When GeS (Pnma) is measured, the smallest direct gap is 1.6 eV (single crystal, room-temperature absorption). When GeS (phase not stated) is measured, the band gap is 1.65 eV (indirect, bulk).
Q: What does hybrid DFT (HSE06) give for GeS (space group Imm2, No. 44)?
A: The calculated minimum vertical gap between the valence and conduction bands is 1.95 eV and the calculated band gap with SOC is 0.87 eV.

Q: What does r²SCAN+U give for MgCoP2O7 (space group P-1, No. 2)?
A: The magnitude of e²qQ/h at the Co site is 81.2 MHz and the highest Co NQR frequency is 15.9 MHz.

Q: What does r²SCAN+rVV10 give for the 121Sb Mössbauer spectrum of Y6Sb2TeSe3 (space group C2/m)?
A: The Sb isomer shift relative to InSb is 1.71 mm/s, the Sb quadrupole interaction eQV_zz is -0.71 mm/s, the antimony electric field gradient (V_zz) is 1.63 ×10²¹ V/m² and the quadrupole asymmetry parameter for antimony is 0.39.

Task: estimate the DFT (r2SCAN) result for Ca4MgF10 (space group I4/m).
Answer: valence-band separation E_v1 − E_v2 0.01 eV

Task: estimate the DFT (r2SCAN) result for MgIrBi (space group F-43m, No. 216) (remark: metallic, and in good metals electrons carry most of the heat).
Answer: bulk modulus divided by modulus of rigidity 2.93, longitudinal elastic wave velocity (v_l) 3.55 km/s, sound velocity v_T (shear mode) 1.72 km/s, v_m 1.93 km/s, θ_Debye 206 K and lower limit of lattice thermal conductivity 0.50 W/(m·K)

Task: estimate the DFT (r2SCAN) result for Hf15SiO32 (space group P1).
Answer: bulk modulus divided by modulus of rigidity 2.16, longitudinal elastic wave velocity (v_l) 5.71 km/s, sound velocity v_T (shear mode) 3.06 km/s, v_m 3.41 km/s, θ_Debye 451 K and lower limit of lattice thermal conductivity 1.3 W/(m·K)

Q: What does DFT (r2SCAN) give for Ba2SrSi6 (space group P6/mmm, No. 191)?
A: The colour parameter L* is 70, the colour parameter a* is 20, the CIE b* is 15 and the chroma in the CIE L*a*b* colour space is 25.

Task: estimate the DFT (r2SCAN) result for TiCoIrGe (space group I-4m2, No. 119).
Answer: reflectance (λ = 450 nm) 55 %, reflectance (λ = 550 nm) 55 %, reflectance (λ = 633 nm) 56 % and reflectance (λ = 650 nm) 56 %

Q: What does DFT (r2SCAN) give for Y2Au3Al (space group Fmmm, No. 69)?
A: The E_f is -0.85 eV per atom.

Q: What does DFT (r2SCAN) give for Rb3Ag2MgF9 (space group P-3m1, No. 164)?
A: The net magnetic moment μ is 0.00 μB per atom.

Task: estimate the DFT (r2SCAN) result for PbCrIO6 (space group P312, No. 149).
Answer: E_f -1.19 eV per atom

Task: estimate the DFT (r2SCAN) result for RhPt2Ga8 (space group C2/m, No. 12).
Answer: Re(ε) at 633 nm -1.8 and imaginary part of the dielectric function at 633 nm 22